At the r2SCAN+rVV10 shifted to the HSE06 gap level, CsRbBrCl (F-43m) shows a n(0) of 1.70, a clamped-ion dielectric permittivity ε(∞) of 2.88, an index of refraction n for 589 nm light of 1.72, an Abbe value of 43, a direct optical absorption onset E_onset at 1 μm⁻¹ of 6.08 eV and a calculated offset of the absorption onset above the band gap of 0.04 eV.

At the r2SCAN+U level, Ba2Ac2Mn4O11 (Cmmm) shows an AFM ordering temperature (TN) of 211 K, a mean-field ordering temperature of 362 K, a Curie–Weiss temperature of 302 K, an energy width of the spin-wave spectrum of 88 meV, a maximum magnon velocity v_max of 5.4 km/s and a lowest magnon propagation speed of 2.6 km/s.

At the r2SCAN meta-GGA level, Nb2VAuN (#123) shows a Nb 4d partial density of states at the Fermi level per eV per Nb atom of 1.28, a V 3d partial density of states at the Fermi level per eV per V atom of 0.93, an Au 5d partial density of states at the Fermi level per eV per Au atom of 0.21 and a N 2p partial density of states at the Fermi level per eV per N atom of 0.17.

At the r2SCAN+rVV10 level, La8Bi5Sb (#82) shows a distance between the nearest lanthanum and antimony atoms of 3.23 angstrom and a distance between the nearest lanthanum and bismuth atoms of 3.27 angstrom.

At the r2SCAN+rVV10 level, La2MgAlSe5 (Cmc21) shows a 5d-projected electron count per La site in the occupied bands of 1.9, a 4f-projected electron count per La site in the occupied bands of 0.2, an occupied La 4f band centre relative to EF of -3.18 eV, a 3p-projected electron count per Al site in the occupied bands of 1.7, a 4p-projected electron count per Se site in the occupied bands of 4.7 and an occupied Se 4p band centre relative to EF of -4.74 eV.

According to r2SCAN meta-GGA, CaRh2B2 (#139) has an ε2 at 3 eV excluding the intraband (Drude) term of 9.0 and an ε2 at 5 eV excluding the intraband (Drude) term of 7.1.

At the r2SCAN+rVV10 level, C15H18O3S (#4) shows an E(VB) − E(VB−1) of 0.00 eV.

At the r2SCAN+rVV10 level, CsNa2BiCl6 (#146) shows a Bader volume averaged over Cs sites of 38.7 Å³, a Bader volume averaged over Na sites of 9.2 Å³, a Bader volume averaged over Bi sites of 21.5 Å³ and a Bader volume averaged over Cl sites of 35.1 Å³.

At the r2SCAN meta-GGA level, barium hafnium sulfide (#167) shows an E_f of -2.13 eV atom⁻¹.

According to r2SCAN meta-GGA, EuCd2P2 (#164) has a solar absorptance αs (opaque) of 66 %, a T_lum (film thickness 10 nm) of 48 %, a width of the energy range where the principal components of Re ε differ in sign of 0.00 eV and a mean ε2 over 800–2500 nm (interband only, no Drude term) of 5.9.

At the r2SCAN meta-GGA level, LaCuAl11 (#12) shows a volume-normalized absorption cross section of a small nanosphere in water (400–700 nm) of 6.9 μm²/μm³ and a volume-normalized absorption cross section of a small nanosphere in water (700–1350 nm) of 1.5 μm²/μm³.

According to HSE06 hybrid DFT, holmium niobate (#15) (remark: 4f levels left out) has a calculated electronic band gap of 5.23 eV. When HoNbO4 (C2/c) is measured, the band gap is 4.9 eV (monoclinic fergusonite, powder, 300 K, diffuse reflectance).

At the r2SCAN meta-GGA level, La3Ni2Pd2Si4 (#71) shows an elastic constant C44 of 54.4 GPa, an elastic constant C55 of 35.6 GPa and an elastic constant C66 of 42.2 GPa.

According to r2SCAN meta-GGA, LaRh2Sn (Pmmn) has a distance between the nearest rhodium and tin atoms of 2.67 angstrom and a distance between the nearest lanthanum and rhodium atoms of 2.99 angstrom.

At the HSE06 hybrid DFT level, Cs2Cd3ZnF12 (#166) shows a calculated energy gap for one spin direction of 6.58 eV.

According to r2SCAN+rVV10, indium(III) telluride (#8) has an average net Bader charge per In atom of 0.85 e and an average net Bader charge per Te atom of -0.57 e.